DFT results

With HSE06, we obtain for trigonal SrMg$_{2}$Sb$_{2}$ (P-3m1, #164) a computed energy gap of 1.50 eV.

Calculations on monoclinic CsSn (C2/c, #15) with r2SCAN yield a net magnetic moment μ of 0.00 μB/atom.

With r²SCAN+rVV10, we obtain for orthorhombic TlAgS$_{2}$ (Pna2$_{1}$, #33) a rigidity modulus of 12 GPa and a Young's modulus of elasticity of 33 GPa.

Calculations on tetragonal CaZnF$_{4}$ (I4$_{1}$/a, #88) with PBE yield a net magnetic moment μ of 0.00 μB/atom.

With r²SCAN+U+rVV10, we obtain for orthorhombic MnClF (Pmn2$_{1}$, #31) a max. atomic moment of 4.25 μB, a magnetic polarization J of 0.00 T and an E(lowest non-FM order) − E(FM) of -17 meV per magnetic atom.

Calculations on rhombohedral Sc$_{2}$CI$_{2}$ (R-3m, #166) with r²SCAN+rVV10 yield a mass density of 5.10 g/cm^3, a decomposition energy (negative if stable) of 24 meV/atom and an E$_{coh}$ of 4.91 eV per atom.

With r2SCAN, we obtain for cubic NaBaTaReO$_{6}$ (F-43m, #216) a ΔE$_{f}$ of -2.58 eV per atom.

Calculations on HgCH4 (P21/m) with r²SCAN+D4 yield a net magnetic moment μ of 0.00 μB/atom.

With PBE, we obtain for Ce2PtIn8 (P4/mmm) a bulk modulus B$_{0}$ of 61 GPa.

With r²SCAN+U+rVV10, we obtain for rhombohedral MnCl (R-3m, #166) a max. atomic moment of 4.37 μB, a magnetic polarization J of 0.00 T and an E(lowest non-FM order) − E(FM) of -309 meV per magnetic atom.

With r2SCAN, we obtain for WOsB3 (P63mc) a mass density of 13.68 g/cm^3, an E$_{coh}$ of 7.20 eV per atom and a density of states at the Fermi level of 0.24 per eV per atom.

With r²SCAN+rVV10, we obtain for orthorhombic KNaCu$_{2}$O$_{4}$ (Cmcm, #63) a net magnetic moment μ of 0.00 μB/atom.

Calculations on orthorhombic Ca$_{2}$Sn with r2SCAN yield a mass density of 3.45 g/cm^3, a decomposition energy (negative if stable) of -66 meV/atom and an E$_{coh}$ of 3.24 eV per atom. Experiment gives Ca2Sn (Pnma) a density of 3.47 g/cm³ (single crystal, 273 K).

With r2SCAN, we obtain for orthorhombic SrIrIn$_{2}$ (Cmcm, #63) a mass density of 8.71 g/cm^3, a decomposition energy (negative if stable) of -46 meV/atom, an E$_{coh}$ of 3.96 eV per atom and a density of states at the Fermi level of 0.49 per eV per atom.

With r²SCAN+U, we obtain for V3O5 (Cmc21) a mass density of 4.30 g/cm^3. In the lab, V3O5 (P2/c) shows a density of 4.73 g/cm³.

Calculations on hexagonal Sr$_{3}$AsS$_{2}$ (P-62m, #189) with HSEsol yield a net magnetic moment μ of 0.00 μB/atom.

With PBE, we obtain for monoclinic MnSbO$_{3}$ (C2/c, #15) a ΔE$_{f}$ of -1.37 eV per atom.

With r²SCAN+U, we obtain for Cr(SO4)F (I-4) a net magnetic moment μ of 0.00 μB/atom.

With r2SCAN, we obtain for CoReO4Cl (R3m) a ΔE$_{f}$ of -1.49 eV per atom.

With r2SCAN, we obtain for hexagonal ScZnAl (P-62m, #189) a net magnetic moment μ of 0.00 μB/atom.

Calculations on orthorhombic Mg$_{5}$Ni$_{3}$Ga$_{2}$ (Cmcm, #63) (spin-restricted) with r2SCAN yield an average volume per atom of 16.6 Å3/atom.

Calculations on orthorhombic MoRe$_{4}$Ni$_{3}$ (Amm2, #38) with r2SCAN yield a bulk modulus B$_{0}$ of 315 GPa.

Calculations on rhombohedral Zr$_{3}$Al$_{4}$C$_{6}$ (R-3m, #166) with r2SCAN yield an average volume per atom of 12.2 Å3/atom. When Zr3Al4C6 (R3m) is measured, the volume is 11.97 Å³/atom (diffraction).

Calculations on orthorhombic Na$_{2}$Be$_{2}$Si$_{3}$O$_{9}$ (Pnma, #62) with r2SCAN yield a ΔE$_{f}$ of -2.86 eV per atom.